Q: What does HSE06@PBE give for 14H-CSi in P3m1 ((10-10) in-plane biaxial strain of +3%, no out-of-plane cell relaxation)?
A: The calculated VBM–CBM gap is 2.46 eV.
Experimentally, unstrained CSi (3C) has a band gap of 2.3 eV (indirect; same value listed for 0 K and room temperature).

Task: estimate the B3PW91 result for HfSSe in P3m1 ((0001) in-plane biaxial strain of +1%).
Answer: calculated VBM–CBM gap 1.94 eV

Q: What does rSCAN give for Au4BeO6 in R-3m?
A: The calculated VBM–CBM gap is 0.56 eV.

Task: estimate the PBE result for a 2D form of Br8Nb3.
Answer: calculated VBM–CBM gap 0.00 eV

Task: estimate the PBE0 result for Sr2ZrTiO6 in P4/mmm (at 10 GPa).
Answer: calculated VBM–CBM gap 4.69 eV

Task: estimate the HSE06@PBE result for CdSSeZn in P3m1 ((0001) in-plane biaxial strain of -1%).
Answer: calculated VBM–CBM gap 1.41 eV
In the lab, Cd0.5Zn0.5S0.5Se0.5 (wurtzite, P63mc) shows a band gap of 2.43 eV (film, 300 K, optical transmission).

Task: estimate the PBEsol result for Pt3Cd3In2 in Pmm2 (on the lattice of Pt3Cd3Ge2).
Answer: calculated VBM–CBM gap 0.00 eV

Q: What does mBJ give for HfO8Zr3 in P-4m2 ((001) in-plane biaxial strain of -2%)?
A: The calculated VBM–CBM gap is 5.29 eV.